DFT results

We ran DFT (r2SCAN) on the (121) surface plane of Zr4Ru (I4/m) and found that its surface energy is 1.7 J/m².
We ran DFT (r2SCAN) on Tc7Ni9 (I4/mmm) and found that its bulk modulus is 252 GPa.
We ran PBE0 on α-strontium metasilicate (C2/c) and found that its volume is 15 Å³ per atom. Experiment gives SrSiO3 (C2/c) a volume of 14.92 Å³/atom (293 K, diffraction).
We ran Boltzmann equation in PET-MAD, on a structure that the potential relaxed and DFT didn't on MgInF5 (C2/c) (temperature: 300) and found that its share of the lattice thermal conductivity that is tunnelling between modes at 300 K by the Boltzmann equation in a learned potential is 19.39 %, its share of the heat-carrying phonons' scattering that is by four-phonon collisions at 300 K by the Boltzmann equation in a learned potential is 17.3 %, its free path beyond which half of the heat is carried at 300 K by the Boltzmann equation in a learned potential is 7.6 nm, its lattice thermal conductivity along a at 300 K by the Boltzmann equation in a learned potential is 4.03 W/(m K), its lattice thermal conductivity along b at 300 K by the Boltzmann equation in a learned potential is 2.16 W/(m K) and its lattice thermal conductivity along c at 300 K by the Boltzmann equation in a learned potential is 2.52 W/(m K).
When ordered ZnSe0.25S0.75 (R3m) is calculated with a calculation of effective masses (r2SCAN on HSE06's structure, without spin-orbit coupling), the holes' distance to the next band at their edge is 0.00 eV.
We ran Meep, on r2SCAN+U with the gap of HSE06 on zircon-type gadolinium vanadate and found that its wire-grid extinction ratio at 365 nm is 0.0 dB and its wire-grid transmittance at 365 nm is 96 %.
We ran DFT (r2SCAN) on CaMg4Ga2 (P42/mnm) and found that its bulk modulus is 44 GPa.
When the (11-22) surface plane of beta-diniobium carbide is calculated with DFT (r2SCAN), the surface energy is 2.9 J/m².
We ran DFT (r2SCAN) on the (112) surface plane of Ca3Ag4Al7 (C2/m) and found that its surface energy is 0.9 J/m².
We ran hybrid DFT (HSE06) on tungsten trioxide (P21/c) and found that its computed least direct gap is 3.11 eV. As measured, WO3 (monoclinic, P21/c) has a band gap of 2.8 eV.
We ran DFT (r2SCAN) on V3H4 (Fd-3m) and found that its largest atomic moment is 1.20 μB, its magnetisation is 0.30 T, its size of the spin polarisation at Fermi level is 20 % and its lead of parallel spins over the best other order is 39 meV per magnetic atom.
We ran phonons alone in r2SCAN, at 300 K on Sc5O7 (C2/m) and found that its mean free path of electrons at 300 K in r2SCAN, with any correction for spin-orbit coupling is 7.0 nm and its phonon-limited resistivity at 300 K is 56.20 μΩ cm.
We ran DFT (r2SCAN) on Fe5Ni (Cmmm) and found that its width of the hyperbolic range of photon energy is 0.00 eV, its chroma C* is 2, its lightness L* is 79, its redness a* is 0.00, its yellowness b* is 2 and its least plasma energy over polarisations is 6.13 eV.
We ran DFT (r2SCAN) on perovskite gadolinium manganite and found that its shear modulus is 73 GPa and its Young's modulus is 191 GPa.
When LaAuSb2 (P4/nmm) is calculated with r2SCAN+rVV10, the density is 9.21 g/cm³, the cohesive energy is 4.25 eV/atom and the states at Fermi level is 0.25 per eV per atom.
We ran DFT (r2SCAN) on Mg2ZrIn3 (Cmmm) and found that its density is 6.18 g/cm³, its energy above competing phases is 8 meV/atom, its cohesive energy is 3.00 eV/atom and its states at Fermi level is 0.31 per eV per atom.
When silicon monotelluride (Cmc21) (temperature: 300) is calculated with Boltzmann equation in the hybrid HSE06+D3, the mean lattice thermal conductivity at 300 K by the Boltzmann equation in HSE06 is 9.07 W/(m K), the lattice thermal conductivity in its worst direction at 300 K by the Boltzmann equation in HSE06 is 2.05 W/(m K), the ratio of the best direction's lattice thermal conductivity to the worst's at 300 K by the Boltzmann equation in HSE06 is 6.66, the mean width of the phonons, as a share of their frequency, at 300 K by the Boltzmann equation in HSE06 is 0.76 % and the share of the lattice thermal conductivity that is tunnelling between modes at 300 K by the Boltzmann equation in HSE06 is 0.34 %.
We ran DFT (r2SCAN) on lithium orthoniobate (I-43m) and found that its volume is 9 Å³ per atom. When it is measured, the volume is 9.30 Å³/atom (295 K, diffraction).
We ran an optimally tuned hybrid (PBE-based) on Mg4Te3Se (P-4m2) and found that its tuned share of exact exchange at short range is 44.4 % and its spread of the Wannier function that it's tuned on is 2.80 Å².
When Cd3ZnO4 (Pmn21) is calculated with DFT (r2SCAN), the volume is 15 Å³ per atom.
When chalcopyrite CaGeN2 is calculated with hybrid DFT (HSE06), the net moment is 0.0 μB per atom.
We ran DFT (r2SCAN) on ZrAsH (P-6m2) and found that its bulk modulus is 138 GPa.
When Li2AuGa (F-43m) is calculated with the Boltzmann equation for a metal (r2SCAN, scaled by Ziman's formula, with PBEsol's spin-orbit correction), the phonon-limited resistivity at 77 K by Ziman's formula in r2SCAN, with any correction for spin-orbit coupling is 1.61 μΩ cm.
When Ti2PbSi3 (Pmmn) is calculated with DFT (r2SCAN), the volume is 17 Å³ per atom.